Computed values

Formula	Symmetry	System	observed	Theory	Remark	Result
CuCrS2	#166	[0001] axis strained uniaxially by -2%	-	GGA-PBEsol	-	magnetization M 0.00 μB per atom
Na4Mg2SeS3	#42	-	-	GGA-PBEsol	-	lowest Γ-point phonon frequency excluding acoustic modes (imaginary reported as negative) 96.94 cm^-1; mean high-frequency relative permittivity 3.609; polarization-averaged long-wavelength refractive index 1.900
Ir2NiCuAl4	#65	[010] axis strained uniaxially by +1.2%	-	PET-OMat-S (machine-learned potential)	-	strain energy 0.507 meV per atom; uniaxial tensile stress (negative in compression) 1.028 GPa
3C-SiC	#216	under +3% shear between [001] and [110]	unstrained SiC (3C, F-43m): electronic permittivity 6.38 (298 K); unstrained SiC (cubic, F-43m): refractive index 2.65 (at 589 nm)	GGA-PBE	-	lowest Γ-point phonon frequency excluding acoustic modes (imaginary reported as negative) 756.6 cm^-1; mean high-frequency relative permittivity 7.015; polarization-averaged long-wavelength refractive index 2.649
hexagonal VSi2	-	ε_biax = -4.5% in the (10-10) plane	unstrained VSi2 (P6422): volume 12.82 Å³/atom (diffraction)	GGA-PBE	-	V/N 11.9 A^3/atom
gamma-InSe	R3m	-	highest zone-centre phonon 227 cm⁻¹ (gamma (layered), Raman)	PBE+D3(BJ)	without LO-TO splitting	highest optical phonon frequency at Γ 222 cm^-1
In2S3	R-3m	-	In2S3 (β, I41/amd): smallest direct gap 2.0 eV (300 K, optical)	r²SCAN+rVV10	-	calculated smallest direct gap 1.379 eV
SiSn	#186	ε_biax = +0.5% in the (0001) plane	-	TPSS	-	V/N 28.0 A^3/atom
W2Se3Te	#156	(0001) in-plane biaxial strain of +2%, no out-of-plane cell relaxation	-	PBE+D3(BJ)	-	average nearest-neighbor distance 2.584 angstrom; distance from selenium to the closest atom in its first coordination shell 2.551 angstrom; maximum distance from Se to its first-shell neighbors 2.562 angstrom
TaNb2CN2	#156	ε_biax = +0.5% in the (0001) plane	-	MACE-MPA-0 (machine-learned potential)	-	V/N 11.3 A^3/atom
anti-CdI2-type Ta2C	-	-	-	SCAN	-	mean density of states in a window of roughly ±0.2 eV centred on E_F 0.230 states/eV per atom
rutile GeO2	P42/mnm	-	highest zone-centre phonon 870 cm⁻¹ (rutile, single crystal, nonpolarized backscattering Raman)	GGA-PBE	without LO-TO splitting	highest optical phonon frequency at Γ 786 cm^-1
Al5P2As3	Cm	-	-	r²SCAN+D3(BJ)	-	calculated energy gap 1.78 eV
BaCaTi2O6	#99	-	-	rigid-ion Morse (force field)	doubtful: it relaxed to a cell whose proportions differ from the given one's by over 8%	V/N 12.1 A^3/atom
Pb2ZrSnO6	Pmm2	+0.5% biaxial strain in the (001) plane	-	GGA-PBE	-	hole conductivity effective mass (directional harmonic mean) 0.685 m_0; strain energy 0.459 meV per atom; mean in-plane stress (negative in compression) 1.104 GPa
Al3P2As	#156	-	-	GGA-PBEsol	-	hole conductivity effective mass (directional harmonic mean) 0.305 m_0